DFT results

formula	space group	system	lab value	theory	remark	result
AlCo₂Cu₂	I4/mmm, tetragonal	-	-	DFT (PBE)	-	calculated band gap Eg 0.0 eV
ThRhSi3	I4mm	(100) surface, 6.4 Å film	-	DFT (PBEsol)	-	near-Fermi-level density of states (DOS, window half-width ≈ 0.2 eV) 0.564 states/eV per atom
MgO	Fm-3m	neutral O vacancy, 32-atom cell, Mg-rich	-	DFT (PBEsol)	-	E_form 1.3 eV
CsAlO₂ (cesium aluminate)	Fd3̄m, cubic	F_O, 1 in 16	-	DFT-LDA	-	length of lattice vector a 8.097 angstrom; average of the 2 shortest interatomic distances from the doping site 1.864 angstrom; relative change in volume per atom 1.438 %
HfZrTi2S8	P2	-	-	DFT (PBE)	-	calculated band gap Eg 0.6 eV
LiNaAg2O2	C2/c	-	-	MACE-MPA-0 (machine-learned potential)	-	B0 52 GPa
MnV3Fe4Co4Si4	P-43m	-	-	PET-OMat-S (machine-learned potential)	-	atomic volume 11 A^3/atom
AgLiSe	F4̄3m, cubic	-	-	DFT (PBE)	-	B0 46 GPa
1T-HfS2	P-3m1	-	-	PBE+D3(BJ)	-	electron effective mass 0.55 m₀
Tl2Ga2TeSe3	Fmm2	-	-	PW91	doubtful: it includes the strain energy of another functional's geometry	formation energy from the elements -0.5 eV atom⁻¹
O₅RuW	Amm2, orthorhombic	-	-	DFT (PBEsol)	-	B0 218 GPa
MoSe₃TeW	P3m1, trigonal	Se_Te× (next to 3 W), 36-atom cell	-	HSE06@PBE	-	calculated widest band gap in the vicinity of the Fermi level 0.993 eV; calculated ε(lowest unoccupied) − ε(highest occupied) 0.993 eV
Al₄CuIr	I422, tetragonal	(100)-oriented surface, 12.1 Å film	-	DFT-LDA	doubtful: it includes the strain energy of another functional's geometry	surface energy σ 1.7 J/m2
S₄TaW	Cm, monoclinic	-	-	optB88-vdW	-	near-Fermi-level density of states (DOS, window half-width ≈ 0.4 eV) 0.397 states/eV per atom
güggenite (Cu₂MgO₃)	-	(010)-oriented surface, 9.5 Å film	-	DFT (PBEsol)	doubtful: it includes the strain energy of another functional's geometry	surface energy σ 1.7 J/m2
cubic boron arsenide	-	-	band gap = 1.82 eV (cubic (zinc blende), single crystal, 300 K, UV-visible absorption)	HSE06@PBE	-	calculated band gap Eg 1.8 eV
hexagonal-diamond Ge	P63/mmc	(10-10) surface, 10.4 Å film, hydrogen-capped	-	WC	-	IP 4.2 eV
TiN (titanium nitride)	-	-	a = 4.24 Å	DFT (PBEsol)	-	length of lattice vector a 4.204 angstrom
AlGaN₂	Cm, monoclinic	Ga_Al× (site 1 of 3), 24-atom cell	-	DFT (PBEsol)	doubtful	calculated widest band gap in the vicinity of the Fermi level 2.776 eV
CN₂Nb₂Zr	I4/mmm, tetragonal	(001)-oriented surface, 20.0 Å film	-	DFT (PBE)	doubtful: it includes the strain energy of another functional's geometry	surface energy σ 1.0 J/m2
LiAlO₂ (lithium aluminate)	P4₁2₁2, tetragonal	Alᵢ×, 32-atom cell	-	DFT (PBEsol)	-	greatest distance moved by any host atom 1.823 angstrom
HfO₈Zr₃	Pmm2, orthorhombic	V_O× (site 4 of 6), 24-atom cell, from the pure elements	-	SevenNet-l3i5 (machine-learned potential)	-	E_form 5.8 eV
GaInS₂	R3m, rhombohedral	freestanding sheet, 2 layers	-	DFT (PBEsol)	-	calculated band gap Eg 1.3 eV
Ge₃N₈Si₂Sn	Pm, monoclinic	V_Ge× (site 2 of 3), 28-atom cell, from the pure elements	-	DFT (PBEsol)	-	E_form 9.1 eV
AlAsGa₂NP	C222₁, orthorhombic	-	-	DFT (PBE)	-	hole effective mass (harmonic mean over directions) 0.656 m₀; ΔE_mix vs. I4̄m2 Ga₂AlAs₂P and I4̄m2 Ga₂AlN₂P 46.72 meV/atom
Pt₂Si (diplatinum silicide)	Fmmm, orthorhombic	Ni_Pt, under +1.2% of biaxial strain in the (110) plane, 1 in 16	-	DFT (PBEsol)	-	ΔE_sub 0.6 eV
rock-salt lithium chloride	Fm3̄m, cubic	(110)-oriented surface, 9.1 Å film	bulk LiCl (rock-salt, Fm-3m): band gap = 9.5 eV (approximate)	RPBE	-	calculated band gap Eg 5.1 eV
Al₂SSe	R3m, rhombohedral	freestanding sheet, 2 layers	-	HSE06@PBE	-	calculated band gap Eg 2.5 eV
BiCrS2Br2	Pmm2	-	-	r2SCAN meta-GGA	-	total magnetic moment per atom 0.5 μ_B/atom
Nb2WVO8	P2/m	-	-	DFT-LDA	-	length of lattice vector a 4.791 angstrom; b lattice parameter 2.814 angstrom; c 9.583 angstrom
3R-MoS2	R3m	sheet, 2 layers	MoS2 (2H monolayer, P63/mmc): ionisation energy = 6.02 eV (monolayer, UPS)	r2SCAN+rVV10	doubtful	IP 5.5 eV
Ge3Si	R3m	P substituting for Ge (next to 1 Ge and 3 Si), 1 in 21	-	revPBE	doubtful: it includes the strain energy of another functional's geometry	ΔE_sub 0.6 eV